Computed values

α-zirconium monosilicide [Pnma] by DFT (PBEsol) (remark: without LO-TO splitting) → highest Γ-point phonon frequency 403 cm-1
scheelite-type barium molybdate [I4$_1$/a], external pressure of 12 GPa by DFT (PBEsol) (remark: without LO-TO splitting) → highest Γ-point phonon frequency 916 cm-1; vs measured: BaMoO4 (I41/a) at ambient pressure: highest zone-centre phonon = 892 cm⁻¹ (spontaneous Raman)
tetragonal TaW$_2$ [I4/mmm] by DFT (LDA) (remark: without LO-TO splitting) → highest Γ-point phonon frequency 212 cm-1
IrAgCu2 [I-4m2] by DFT (PBEsol) (remark: without LO-TO splitting) → highest Γ-point phonon frequency 223 cm-1
TaHfC2 [P-3m1] by DFT (PBE) (remark: without LO-TO splitting) → highest Γ-point phonon frequency 629 cm-1
trigonal cadmium metaarsenate (CdAs$_2$O$_6$) [P-31m], uniaxially strained by +1.5% along [0001] by DFT (PBEsol) (remark: without LO-TO splitting) → highest Γ-point phonon frequency 717 cm-1
ZnGeN2 [R-3m], -3.6% biaxial strain in the (0001) plane by DFT (PBEsol) (remark: without LO-TO splitting) → highest Γ-point phonon frequency 676 cm-1; vs measured: unstrained ZnGeN2 (Pna21): highest zone-centre phonon = 785.9 cm⁻¹ (single crystal, polarized micro-Raman)
trigonal CaCd$_2$Sb$_2$ [P-3m1] by DFT (PBEsol) (remark: without LO-TO splitting) → highest Γ-point phonon frequency 164 cm-1
HfRuPtSi2 [I-4m2] by DFT (PBEsol) (remark: without LO-TO splitting) → highest Γ-point phonon frequency 576 cm-1
rock-salt niobium(IV) carbide [Fm-3m], +1.6% isotropic strain within the (111) plane by PET-OMat-S (machine-learned potential) (remark: without LO-TO splitting) → highest Γ-point phonon frequency 469 cm-1; vs measured: unstrained NbC (Fm-3m): zone-centre TO phonon = 17 THz (zone-centre optical mode, TO and LO not distinguished)
rhombohedral CdPbSe$_2$ [R-3m] by DFT (PBEsol) (remark: without LO-TO splitting) → highest Γ-point phonon frequency 152 cm-1
antifluorite disodium oxide, external pressure of 7.5 GPa by PET-OMAD-S (machine-learned potential) (remark: without LO-TO splitting) → highest Γ-point phonon frequency 351 cm-1
L10 titanium aluminide, -3% isotropic strain within the (001) plane by EAM (force field) (remark: without LO-TO splitting) → highest Γ-point phonon frequency 419 cm-1
tetragonal Cd$_2$S$_3$Zn [I-4m2] by DFT (PBEsol) (remark: without LO-TO splitting) → highest Γ-point phonon frequency 304 cm-1
A15 CoV$_3$ by DFT (PBEsol) (remark: without LO-TO splitting) → highest Γ-point phonon frequency 382 cm-1
Li3Sb [Fm-3m], +3.6% shear strain between [001] and [110] by DFT (PBEsol) (remark: without LO-TO splitting) → highest Γ-point phonon frequency 368 cm-1